Simulation summary

LaIrAl3 (I4mm), (100) face, 8.6 Å thick film by r²SCAN+D3(BJ) -> computed band gap E_g 0.0 eV
Au4In4Sn3Bi (Pm) by HSEsol -> computed band gap E_g 0.0 eV
Na3Cu3P2Se4S4 (P1) by r2SCAN -> computed band gap E_g 1.7 eV
Zr2Co3Si4 (Cmce), (110) face, 7.2 Å thick film by HSE12 -> computed band gap E_g 0.0 eV
Ba5Sr4Mg (P4/mmm), (101) face, 12.9 Å thick film by HSE06 -> computed band gap E_g 0.0 eV
Na2ZrCl6 (R-3) by r²SCAN+D3(BJ) -> computed band gap E_g 4.0 eV
Cu2SiS3, slab model of the (010) surface, approximately 11 Å thick, indexed in the unit cell of the ordered structure by HSEsol -> computed band gap E_g 1.2 eV
Ba3Au (R-3m), (11-20) face, 6.9 Å thick film by MVS -> computed band gap E_g 0.0 eV
LaAg4Si2 (P2/m) by PBEsol -> computed band gap E_g 0.0 eV
GeS (R3m), (11-20) face, 5.6 Å thick film by GLLB-SC -> computed band gap E_g 1.1 eV [experiment: bulk GeS (orthorhombic layered alpha-GeS, Pnma): band gap 1.69 eV (0 K, optical absorption)]
LaPdAuGe2 (P4/nmm), (100) face, 4.4 Å thick film by HSE12 -> computed band gap E_g 0.0 eV
Hf5In (P-62m), (10-10) face, 4.7 Å thick film by HSE06 -> computed band gap E_g 0.0 eV
SrMg5In2 (Immm) by HSEsol -> computed band gap E_g 0.0 eV
In4PAsSb2 (P3m1), (11-20) face, 4.4 Å thick film by HSE06 -> computed band gap E_g 2.2 eV
Sc3Te4 (C2/m), (001) face, 18.8 Å thick film by HSE06 -> computed band gap E_g 0.0 eV
CuInTe2 (Pmn21) by HSE06 (remark: doubtful) -> computed band gap E_g 0.3 eV [experiment: CuInTe2 (chalcopyrite, I-42d): band gap 0.95 eV (298 K)]
RhTeCl (C2/m), 2D sheet, N = 3 layers by TASK -> computed band gap E_g 1.3 eV [experiment: bulk RhTeCl (C2/m): band gap 0.7 eV (295 K, transmission EELS excitation onset)]
Ba2NiGe (R3m), (11-20) face, 4.3 Å thick film by HSE06 -> computed band gap E_g 0.0 eV
Ca4Zn3In (I4/mmm), (100) face, 7.8 Å thick film by HSE06 -> computed band gap E_g 0.0 eV
Mg5AgIn4 (P4/mmm), (110) face, 6.9 Å thick film by HSE06 -> computed band gap E_g 0.0 eV
GdMnO3 (Pnma), (001) face, 10.6 Å thick film by HSE06 (remark: not the ground state) -> computed band gap E_g 0.9 eV [experiment: GdMnO3 (Pnma): optical gap 1.2 eV (roughly, taken as an indirect gap, at an unstated temperature, from a Tauc plot of absorption, on a sol-gel sample)]
Nb2FePtSn2 (I-42d) by DD-r²SCANH -> computed band gap E_g 0.9 eV
BaSrPtSi (R3m), (11-20) face, 4.3 Å thick film by HSE06 -> computed band gap E_g 0.0 eV
InGaSeTe (P63mc), 2D sheet, N = 3 layers by HSE06+D3 -> computed band gap E_g 1.4 eV